Calculated properties

Calculations on CoGe₂IrLa [I4̄m2, tetragonal] with BLYP yield a density of states within about 0.2 eV of the Fermi energy of 0.722 states/eV per atom. Calculations on Al₃GaPSb₃ [Pm, monoclinic] with PET-OMAD-S (machine-learned potential) (remark: without LO-TO splitting) yield a highest optical phonon frequency at Γ of 385 1/cm. With DFT-PBEsol, we obtain for N₂Ru₂TiV [Imm2, orthorhombic] a density of states within about 0.2 eV of the Fermi energy of 0.685 states/eV per atom, an intraband plasma frequency ω_p (isotropic average) of 3.437 eV and a mean ρ_0 × λ over crystal directions of 12.17 10⁻¹⁶ Ω m². With DFT-PBEsol, we obtain for Cu4Pt [C2/m] (remark: doubtful: it relaxed to a cell whose proportions differ from the given one's by over 8%) a density of states within about 0.2 eV of the Fermi energy of 0.338 states/eV per atom, a modulus of rigidity (Hill average) of 58.20 GPa, an isotropic Young's modulus in the Voigt–Reuss–Hill (VRH) scheme of 158.5 GPa, an intraband plasma frequency ω_p (isotropic average) of 6.495 eV, an ab-plane unscreened plasma frequency of 6.573 eV and an unscreened plasma frequency along c of 6.335 eV. Calculations on SeZn [R3m, rhombohedral] (-2% biaxial strain in the (0001) plane) with LC-ωPBE yield a calculated direct gap E_g,dir of 7.251 eV, a strain-induced change in total energy of 8.701 meV atom⁻¹ and an avg. in-plane stress (+ = tension) of -3.239 GPa. As measured, unstrained SeZn (F-43m) has a band gap of 2.58 eV (298 K, direct). Calculations on ordered GaP₀.₇₅Sb₀.₂₅ [I4̄2m, tetragonal] with N12 yield a formation energy from the elements of -0.32 eV per atom. Calculations on Bi₂P₂Sc₃Ti [P3m1, trigonal] with DFT-HSE06 yield a formation energy from the elements of -1.12 eV per atom. Calculations on BBe₂F₂FrO₃ [R32, rhombohedral] (+1% biaxial strain in the (0001) plane) with PET-MAD-S 1.6+D3(BJ) (machine-learned potential) yield an average volume per atom of 14.2 Å³/atom. With GAM, we obtain for GeReSr [P4/nmm, tetragonal] a lowest zone-center optical phonon frequency (negative if imaginary) of -86.23 1/cm. With DFT (LDA), we obtain for Hf₂S₂Se₃TeV [Cm, monoclinic] a calculated energy gap of 0.00 eV. With DFT-r2SCAN, we obtain for MoP [Pnma, orthorhombic] (remark: without LO-TO splitting) a highest optical phonon frequency at Γ of 409 1/cm. In experiments on MoP (P-6m2), the highest zone-centre phonon is 409 cm⁻¹ (single crystal, Raman at room temperature). With PBEsol+SOC, we obtain for CoCr₂Mo [Fm3̄m, cubic] (remark: doubtful) a density of states within about 0.4 eV of the Fermi energy of 1.116 states/eV per atom, a max. atomic spin moment m_s of 1.104 μB and a maximum magnitude of the site-projected orbital moment of 0.055 μB. With DFT-r2SCAN, we obtain for BrCa₂I₅K₂ [P1, triclinic] (remark: doubtful) a hole effective mass m_h* harmonically averaged over directions of 1.497 m₀. Calculations on In₃NSb₂ [P3m1, trigonal] with PET-MAD-S 1.6 (machine-learned potential) yield an average volume per atom of 27.8 Å³/atom. Calculations on Al₉CaY₂ [R3̄m, rhombohedral] with DFT (LDA) yield an average volume per atom of 19.1 Å³/atom. With DFT-PBEsol, we obtain for LiO₂Ta [P6₃/mmc, hexagonal] a bulk elastic modulus of 173 GPa. With HSEsol, we obtain for CrTa₅ [P4/mmm, tetragonal] a calculated energy gap of 0.00 eV. With LMBJ, we obtain for Ni₄O₈SiSn [F4̄3m, cubic] a net magnetization of 0.57 μB per atom. Calculations on InSc3Ag2 [P4/mmm] with DFT-PBEsol yield a calculated energy gap of 0.00 eV. Calculations on W2Mo3 [I4/mmm] with DFT-PBEsol yield a density of states within about 0.2 eV of the Fermi energy of 0.549 states/eV per atom, an intraband plasma frequency ω_p (isotropic average) of 8.044 eV, an ab-plane unscreened plasma frequency of 8.083 eV, an unscreened plasma frequency along c of 7.967 eV, a mean ρ_0 × λ over crystal directions of 6.839 10⁻¹⁶ Ω m² and a ρλ perpendicular to the c-axis of 6.779 10⁻¹⁶ Ω m². Calculations on ScAlN2 [P4/mmm] (-0.8% biaxial strain in the (001) plane) with DFT-r2SCAN yield a lowest zone-center optical phonon frequency (negative if imaginary) of 86.26 1/cm. Calculations on ordered W₀.₂₅Mo₀.₇₅Se₂ [P6̄m2, hexagonal] with rVV10 yield a lowest zone-center optical phonon frequency (negative if imaginary) of 15.53 1/cm. With WC, we obtain for As₂Cd₂Mg [P3̄m1, trigonal] a lowest zone-center optical phonon frequency (negative if imaginary) of 70.30 1/cm. With rVV10, we obtain for Hf2ZrS3Se3 [P3m1] (at 1 GPa) (remark: without LO-TO splitting) a highest optical phonon frequency at Γ of 314 1/cm. Calculations on CaO₄Te [P2/c, monoclinic] with PET-OMat-S (machine-learned potential) (remark: without LO-TO splitting) yield a highest optical phonon frequency at Γ of 758 1/cm. With MACE-MPA-0 (machine-learned potential), we obtain for Al6Si5 [R-3c] an elastic modulus C44 of 19.46 GPa, a Poisson's ratio (Voigt–Reuss–Hill average) of 0.371, a polycrystalline longitudinal sound velocity of 6.558 km s⁻¹, a transverse elastic wave velocity in the polycrystal of 2.967 km s⁻¹ and a Debye characteristic temperature from elastic data of 371.3 K. Calculations on Al₄As₄HgSe [R3m, rhombohedral] (on the lattice of HgGa4As4Se) with DFT-r2SCAN yield a lowest zone-center optical phonon frequency (negative if imaginary) of 24.64 1/cm. Calculations on AlNPSb [P222₁, orthorhombic] with r2SCAN+rVV10 yield a density of states within about 0.2 eV of the Fermi energy of 0.126 states/eV per atom. Calculations on SrCaAg4S4 [C2/m] with DFT-r2SCAN yield a hole effective mass m_h* harmonically averaged over directions of 0.495 m₀. With DFT-HSE06, we obtain for AlAsIn₃Sb₃ [Cm, monoclinic] a calculated energy gap of 0.51 eV. Calculations on O₂Zr [C2/m, monoclinic] with DFT-r2SCAN yield a lowest zone-center optical phonon frequency (negative if imaginary) of 126.1 1/cm, an average high-frequency dielectric constant of 3.939 and a direction-averaged n(0) of 1.985. When O2Zr (phase not stated) is measured, the electronic permittivity is 4.8 (from refractive index squared) and the refractive index is 2.2 (at 633 nm). Calculations on ordered AlP₀.₅As₀.₅ [R3̄m, rhombohedral] with DFT-HSE06 yield a bulk elastic modulus of 101 GPa.